First-principles data

We ran r2SCAN+rVV10 on K2TlBi [Fm-3m, No. 225] and found that its shear modulus is 12 GPa and its Young's modulus is 30 GPa.
We ran PBE+U on NiFeO(PO4) [C2/c, No. 15] and found that its formation energy is -1.98 eV/atom.
In experiments on Mg2TiO4 (Fd-3m), the formation enthalpy is -2164 kJ/mol (298 K). We ran DFT (r2SCAN) on dimagnesium titanate [Pnma, No. 62] and found that its formation energy is -3.10 eV/atom.
When UPdPt2 [P4/mmm, No. 123] is calculated with r2SCAN+rVV10, the density is 17.36 g/cm³, the energy above competing phases is -3 meV/atom, the cohesive energy is 6.47 eV/atom and the states at Fermi level is 0.95 per eV per atom.
Measurements on Li2MgSnSe4 (orthorhombic) find a band gap of 2.62 eV. When Li2MgSnSe4 [I-4] is calculated with HSEsol, the theoretical band gap is 2.80 eV.
We ran DFT (PBE) on UH2(BH4) [P-3m1, No. 164] and found that its net magnetic moment is 0.38 μB/atom.
We ran hybrid DFT (HSE06) on NaErO2 [C2/c] (remark: 4f levels left out) and found that its theoretical band gap is 6.03 eV.
We ran r2SCAN+rVV10 on Li15Gd2Cu3 [P4/mmm, No. 123] and found that its density is 2.54 g/cm³, its energy above competing phases is 41 meV/atom, its cohesive energy is 2.27 eV/atom and its states at Fermi level is 0.45 per eV per atom.
We ran optB86b-vdW on antimony(V) chloride [P63/mmc, No. 194] and found that its density is 2.66 g/cm³ and its energy above competing phases is 34 meV/atom.
When PbGeTeSe [Pmn21, No. 31] is calculated with DFT (PBE), the net magnetic moment is 0.00 μB/atom.
As measured, CaFe2O4 (Pnma) has a formation enthalpy of -363.37 kcal/mol (298 K). When monocalcium ferrite [C2/c, No. 15] is calculated with r2SCAN+U, the formation energy is -2.13 eV/atom.
When EuBeF4 [Cmcm, No. 63] is calculated with DFT (PBE), the formation energy is -3.50 eV/atom.
We ran DFT (PBE) on Zr2CrPd3 [P-3m1, No. 164] and found that its density is 8.72 g/cm³, its energy above competing phases is 162 meV/atom, its cohesive energy is 5.06 eV/atom and its states at Fermi level is 0.70 per eV per atom.
We ran r2SCAN+rVV10 on Tl2BO4F [P-3m1, No. 164] and found that its net magnetic moment is 0.00 μB/atom.
We ran DFT (r2SCAN) on Ba3Tb2O5Cl2 [I4/mmm] (remark: 4f moments left out) and found that its net magnetic moment is 0.00 μB/atom.
We ran DFT (r2SCAN) on In4SbAs3 [Pmm2] and found that its net magnetic moment is 0.00 μB/atom.
When AuTcF7 [P-1, No. 2] is calculated with r2SCAN+rVV10, the volume is 14.3 Å³/atom.
In experiments on HfO2 (P21/c), the volume is 11.53 Å³/atom (diffraction). In experiments on HfO2 (phase not stated), the formation enthalpy is -271.1 kcal/mol (298 K). When Fe2P-type hafnium dioxide (compare: structure) is calculated with DFT (PBEsol), the volume in PBEsol is 9.68 Å³ per atom and the formation energy in PBEsol is -3.445 eV per atom.
When RhNbO4 [C2/m, No. 12] (without spin polarization) is calculated with DFT (r2SCAN), the density is 6.48 g/cm³ and the cohesive energy is 5.91 eV/atom.
When YRh3B2 [P6/mmm] (no spin) is calculated with DFT (r2SCAN), the density is 8.87 g/cm³, the cohesive energy is 6.24 eV/atom and the states at Fermi level is 0.36 per eV per atom.
We ran r2SCAN+U on MgMn4O8 [P-1] and found that its net magnetic moment is 0.00 μB/atom.
When Ba2AuUO6 [I4/m] is calculated with DFT (r2SCAN), the volume is 16.3 Å³/atom.
We ran r2SCAN+D4 on HgAuSF [P21/c, No. 14] and found that its theoretical least direct gap is 1.52 eV.
We ran hybrid DFT (HSE06) on CsCdSb [P63/mmc, No. 194] and found that its theoretical band gap is 0.75 eV.
When AgCoF3 [R-3, No. 148] is calculated with r2SCAN+U, the density is 5.35 g/cm³ and the energy above competing phases is 32 meV/atom.
When Mn2Fe2Co [P4/nmm] is calculated with DFT (r2SCAN), the largest atomic moment is 3.35 μB, the magnetisation is 0.00 T, the size of the spin polarisation at Fermi level is 0.0 % and the lead of parallel spins over the best other order is -91.7 meV per magnetic atom.
We ran DFT (r2SCAN) on Nb3CuGa2 [Cmcm, No. 63] (without spin polarization) and found that its formation energy is -0.17 eV/atom.
We ran r2SCAN+rVV10 on ZnSi(OH)6 [P21, No. 4] and found that its net magnetic moment is 0.00 μB/atom.
When BiMgO2Cl [Amm2] is calculated with r2SCAN+rVV10, the formation energy is -2.02 eV/atom.
When KNaMn2O4 [Pmmn] is calculated with r2SCAN+U+rVV10, the volume is 11.8 Å³/atom.
We ran DFT (r2SCAN) on Na2WTcO6 [R3, No. 146] and found that its formation energy is -2.06 eV/atom.
When RbK2Fe2S4 [Cmcm, No. 63] is calculated with DFT (r2SCAN), the formation energy is -1.08 eV/atom.